First-principles data

DFT (LDA) run on Tl₂TiF₆ (P-3m1), at the lattice parameters of Cs₂TiF₆ finished: calculated smallest direct gap = 4.226 eV
DFT (r2SCAN) run on Ge₂Sb₂S₂Te₃ (Cm) finished: calculated smallest direct gap = 0.426 eV
HSE06@PBE run on WMoS₃Te (P3m1), biaxially strained by -4.5% in the (0001) plane finished: calculated smallest direct gap = 1.393 eV
DFT-PBEsol run on C3Si3N8 (R3) finished: calculated smallest direct gap = 1.938 eV
WC run on TiO2 (P42/nmc) finished: calculated smallest direct gap = 2.459 eV; vs measured: TiO2 (anatase, I41/amd): smallest direct gap 3.5 eV
DFT (r2SCAN) run on ordered In₀.₇₅Al₀.₂₅N (Pc), +2% (001) biaxial strain, out-of-plane dimension fixed finished: calculated smallest direct gap = 0.601 eV
HSE06@PBE run on berlinite AlPO₄ (P3₁21), biaxially strained by -2% in the (0001) plane finished: calculated smallest direct gap = 7.539 eV
HSE06@PBE run on HgBr (I4/mmm) finished: calculated smallest direct gap = 3.350 eV
DFT-PBEsol run on MgCdZn₈Se₁₀ (P3m1) finished: calculated smallest direct gap = 0.957 eV
PBE+D3(BJ) run on Bi2Sb2Se3Te3 (Cm), at 4.5 GPa (remark: doubtful: the gap is so narrow that the bands may be crossed or inverted) finished: calculated smallest direct gap = 0.055 eV
DFT-PBE run on Y₂ScAlN₄ (R-3m), +1.5% (10-10) biaxial strain, out-of-plane dimension fixed finished: calculated smallest direct gap = 1.346 eV
GW (G₀W₀@PBEsol) run on orthorhombic GeSe finished: calculated smallest direct gap = 1.176 eV; vs measured: smallest direct gap 1.15 eV (single crystal, room-temperature absorption)
RPBE run on W₃MoS₃Se₅ (Cm) finished: calculated smallest direct gap = 1.272 eV
HSE06@PBE run on Ga4Te2SeS, sheet, +2% uniaxial strain along a shortest lattice vector finished: calculated smallest direct gap = 2.226 eV
DFT (r2SCAN) run on Ag₃PbP₇ (P2₁/m) finished: calculated smallest direct gap = 0.892 eV
HSEsol run on YScAl₂N₄ (P2/m), biaxially strained by -1% in the (001) plane finished: calculated smallest direct gap = 1.601 eV
DFT-PBE run on Sn₂CO₆ (C2) finished: calculated smallest direct gap = 2.085 eV
DFT-PBE run on Ga₂TaNbO₈ (I-4m2) finished: calculated smallest direct gap = 3.304 eV
PBE+D3 run on Cd₂ZnSe₃ (I-4m2), biaxially strained by -2% in the (001) plane finished: calculated smallest direct gap = 0.576 eV; vs measured: unstrained Cd2ZnSe3 (alloy, P63mc): band gap 1.99 eV (295 K, photoluminescence)
HSE06@PBE run on NaLiTa₂O₆ (Pmm2) finished: calculated smallest direct gap = 4.196 eV
DFT (LDA) run on SnGe₂Si₃N₈ (C2/m) finished: calculated smallest direct gap = 1.233 eV
DFT (r2SCAN) run on In₅GaSb₆ (P-4m2) (remark: doubtful: the gap is so narrow that the bands may be crossed or inverted) finished: calculated smallest direct gap = 0.075 eV
DFT-PBEsol run on Ge3Si3N8 (Pm) finished: calculated smallest direct gap = 3.131 eV
LDA (VWN) run on BSb (P-6m2) (remark: doubtful: the gap is so narrow that the bands may be crossed or inverted) finished: calculated smallest direct gap = 0.194 eV